First-principles data

When a (010)-oriented α-SnS surface (Pnma, orthorhombic) (10.1 Å thick film) is calculated with revTPSS (remark: doubtful: it includes the strain energy of another functional's geometry), the surface energy σ is 0.4 J m⁻².
When a (001)-oriented orthorhombic BiZn surface (Pbca, orthorhombic) (4.1 Å thick film) is calculated with DFT-PBE, the ionization potential (IP) is 3.9 eV.
When a (11-20)-oriented trigonal PtPdSbI surface (P3m1, trigonal) (4.2 Å thick film) is calculated with DFT-PBEsol, the density of electronic states g(E) within roughly 0.2 eV on either side of the Fermi level is 0.651 states/eV per atom.
We ran r2SCAN+D3(BJ) on a substitutional bismuth impurity at the platinum site (BiPt) (site 2 of 2) in trigonal PtSnS2Se2 (P3m1, trigonal) (x_Bi = 16.7%) and found that its calculated maximum bandgap in the neighbourhood of the Fermi energy is 0.257 eV and its calculated occupied-unoccupied gap is 0.000 eV.
When a (100)-oriented theta-Al2O3 surface (11.6 Å thick film) is calculated with DFT-PBEsol, the ionization potential (IP) is 6.9 eV.
When cubic Al2CoRu (Fm-3m, cubic) is calculated with DFT-PBEsol, the unit-cell parameter a is 5.813 Å, the volumetric mass density is 7.236 g/cm3, the mean nearest-neighbor separation is 2.517 Å and the minimum nearest-neighbour distance is 2.517 Å.
We ran revPBE on Li2GeWO6 (R-3) (remark: doubtful: it includes the strain energy of another functional's geometry) and found that its E_f is -1.8 eV/atom.
When a (0001)-oriented hexagonal SiSn surface (P-6m2, hexagonal) (H-terminated 14.1 Å slab) is calculated with DFT-PBEsol, the conduction band minimum below the vacuum level is 4.2 eV.
We ran LAK on Mo2WO9 (P-3m1) (remark: doubtful: it includes the strain energy of another functional's geometry) and found that its E_f is -2.2 eV/atom.
We ran DFT-PBEsol on the (110) surface of stishovite (SiO2) (P42/mnm) (11.8 Å film) and found that its mean nearest-neighbor separation is 1.732 Å, its film thickness t from the outermost nuclear positions is 11.35 Å and its minimum nearest-neighbour distance is 1.674 Å.
We ran RPBE on neutral antisite scandium on the cadmium sublattice (ScCd) in rhombohedral InCdScO4 (R3m, rhombohedral) (49-atom host supercell, chemical potentials taken from the elemental phases) (remark: doubtful: it includes the strain energy of another functional's geometry) and found that its formation enthalpy is -5.4 eV.
When the (010) surface of PtPdGeSi (P21/m) (7.2 Å film) is calculated with DFT-PBEsol, the surface energy σ is 1.5 J m⁻².
When a (10-10)-oriented hexagonal CdS surface (10.7 Å thick film) is calculated with DFT-r2SCAN, the conduction band minimum below the vacuum level is 4.3 eV. Experiment gives CdS (P63mc) an electron affinity of 4.5 eV (approximate value).
When a neutral lithium-site vacancy (VLi) in tetragonal MnLiAs (P4/nmm, tetragonal) (supercell of 24 atoms) is calculated with DFT-r2SCAN, the density of electronic states g(E) within roughly 0.4 eV on either side of the Fermi level is 0.174 states/eV per atom, the total spin magnetic moment of the cell is 0.000 μB and the maximum site-projected spin moment is 3.755 μB.
We ran rev-vdW-DF2 on a neutral lithium-site vacancy (VLi) (site 2 of 2) in monoclinic Ga2AlLi3S3Se3 (Cm, monoclinic) (36-atom host supercell, chemical potentials taken from the elemental phases) (remark: doubtful: it includes the strain energy of another functional's geometry) and found that its formation enthalpy is 2.6 eV.
When monoclinic Nb2YLaO8 (C2, monoclinic) is calculated with DFT-PBE, the calculated maximum bandgap in the neighbourhood of the Fermi energy is 3.764 eV and the calculated occupied-unoccupied gap is 3.764 eV.
We ran PBE0 on a substitutional carbon impurity at the nitrogen site (CN) (next to 3 In and 1 Sc) in trigonal InScN2 (P3m1, trigonal) (substitution level 1/18) and found that its calculated maximum bandgap in the neighbourhood of the Fermi energy is 2.162 eV, its calculated occupied-unoccupied gap is 2.162 eV, its total spin magnetic moment of the cell is 1 μB and its maximum site-projected spin moment is 0.492 μB.
When tetragonal ZrHfN2 (P4/mmm, tetragonal) is calculated with PET-MAD-S 1.6 (machine-learned potential), the volume is 12 Å3/atom.
When a substitutional indium impurity at the molybdenum site (InMo) (next to 6 Se) in trigonal Mo2Se3Te (P3m1, trigonal) (substitution level 1/8) is calculated with PBE+D3(BJ) (remark: doubtful: the moment doesn't fit the electron count, so bands are partly filled on this k-mesh), the calculated maximum bandgap in the neighbourhood of the Fermi energy is 0.332 eV and the calculated occupied-unoccupied gap is 0.000 eV. In experiments on Mo2Se3Te (alloy, P63/mmc), the optical gap is 1.42 eV (1 layer, photoluminescence peak).
We ran r2SCAN+D4 on a neutral gold-site vacancy (VAu) (next to 10 Au and 2 Sb) in rhombohedral Au5Sb (R32, rhombohedral) (supercell of 24 atoms, under gold-rich conditions) (remark: doubtful: it includes the strain energy of another functional's geometry) and found that its formation enthalpy is 0.1 eV.
We ran DFT-PBEsol on neutral antisite aluminum on the gold sublattice (AlAu) in tetragonal Al3AuLa (I4mm, tetragonal) (supercell of 25 atoms) and found that its mean outward relaxation of the nearest neighbours around the defect is 0.043 Å and its maximum host-atom displacement is 0.176 Å.
We ran DFT-r2SCAN on trigonal Si3Ge2Sn (P3m1, trigonal) (remark: doubtful: the gap is so narrow that the bands may be inverted) and found that its hole effective mass mh* harmonically averaged over directions is 0.113 m_e.
When hexagonal MoWS2Se2 (P-6m2, hexagonal) is calculated with PBE+D3(BJ), the unit-cell parameter a is 3.211 Å and the c lattice constant is 12.45 Å.
When MoNiAl4 (I4/mmm) is calculated with DFT-PBEsol (remark: doubtful), the density of electronic states g(E) within roughly 0.4 eV on either side of the Fermi level is 0.363 states/eV per atom.